Calculated properties

a CaAlAsO(11-20) slab (P63mc) (5.8 Å film) was studied in sX-LDA, where its calculated E_gap equals 1.97 eV.
Within HSE12, a sheet of GeP (R3m) (1 layer) is found to have a calculated E_gap of 2.44 eV. Experimentally, bulk GeP (C2/m) has a band gap of 0.9 eV.
Mg2Rh2Zn (P4/mbm) was studied in r2SCAN meta-GGA, where its calculated E_gap equals 0.00 eV.
InGa2AlP2As2 (Fmm2) was studied in r²SCANh, where its calculated E_gap equals 1.92 eV.
Within HSE06 hybrid DFT, Sc3TaNb2C6 (C2/m) is found to have a calculated E_gap of 0.00 eV.
an Ag3Zn3In(0001) slab (P63/m) (9.3 Å film) was studied in DFT (PBEsol), where its calculated E_gap equals 0.00 eV.
KLaZr2O6 (I-42m) was studied in HSE06@PBE, where its calculated E_gap equals 5.64 eV.
Within rev-vdW-DF2, WMoSe2Te2 (C2/m) is found to have a calculated E_gap of 0.52 eV.
Within HSE03+SOC, ZrSe2I2 (C2/m) is found to have a calculated E_gap of 1.65 eV.
Within v2-sregTM, MnFePt2Ni7 (Cm) is found to have a calculated E_gap of 0.00 eV.
Within HSE06 hybrid DFT, a La2BiTe(101) slab (I41/amd) (11.6 Å film) is found to have a calculated E_gap of 0.00 eV.
A freestanding sheet of AlGeTe3 (P-31m) (1 layer) was studied in HSE06+D3, where its calculated E_gap equals 1.98 eV.
A sheet of H3CdSI3 (P1) (4 layers) was studied in HSE06+D3, where its calculated E_gap equals 2.05 eV.
Within HSE06 hybrid DFT, an IrRh2Pt(110) slab (P4/mmm) (5.7 Å film) is found to have a calculated E_gap of 0.00 eV.
HfNiGe (P63mc) was studied in WC, where its calculated E_gap equals 0.00 eV.
a TaIr3(0001) slab (R-3m) (4.5 Å film) was studied in r²SCAN+SOC, where its calculated E_gap equals 0.00 eV.
Pb2Sn2S3Te (P-1) was studied in HSE06 hybrid DFT, where its calculated E_gap equals 0.33 eV.
Within rev-vdW-DF2, Ga2SeS (R3m) is found to have a calculated E_gap of 1.03 eV.
BaSrSi (F-43m) was studied in HSE06 hybrid DFT, where its calculated E_gap equals 0.60 eV.
Within HSE06 hybrid DFT, a thin film exposing the (100) face of CaScSe2 (about 8 Å thick ({110} on the underlying cubic axes)) is found to have a calculated E_gap of 0.00 eV.
A thin film exposing the (101) face of Pd4Ag3 (about 8 Å thick ({771} on the underlying cubic axes)) was studied in r2SCAN meta-GGA, where its calculated E_gap equals 0.00 eV.
a Ti3MoC4(010) slab (C2/m) (4.6 Å film) was studied in r2SCAN meta-GGA, where its calculated E_gap equals 0.00 eV.
Within HSE06 hybrid DFT, a Sc5SiS5(100) slab (C2/m) (5.5 Å film) is found to have a calculated E_gap of 0.00 eV.
a TiVGe(001) slab (I4/mmm) (20.8 Å film) was studied in HSE06 hybrid DFT, where its calculated E_gap equals 0.00 eV.
Within optB88-vdW, IrPd5 (Amm2) is found to have a calculated E_gap of 0.00 eV.
Within HSE03+SOC, a BaIrIn2(001) slab (Cmcm) (8.1 Å film) is found to have a calculated E_gap of 0.00 eV.
Within HISS, the (11-20) surface of Au2Sn3 (R-3c) (10.9 Å film) is found to have a calculated E_gap of 0.00 eV.
The (100) surface of InAl4N5 (I-4) (14.2 Å film) was studied in HSE06 hybrid DFT, where its calculated E_gap equals 2.02 eV. Experiment gives Al0.8In0.2N (alloy, P63mc) a band gap of 4.24 eV (film, along c, 300 K, spectroscopic ellipsometry).
Co3Ag (Pmmn) was studied in HSE12, where its calculated E_gap equals 0.00 eV.
Within DFT-LDA, YAl5N6 (P2/m) is found to have a calculated E_gap of 1.84 eV.
Within DFT (PBEsol), a Eu5Pd2(001) slab (C2/c) (7.6 Å film) is found to have a calculated E_gap of 0.00 eV.
Within DFT-LDA, CaNiSi2 (P63/mmc) is found to have a calculated E_gap of 0.00 eV.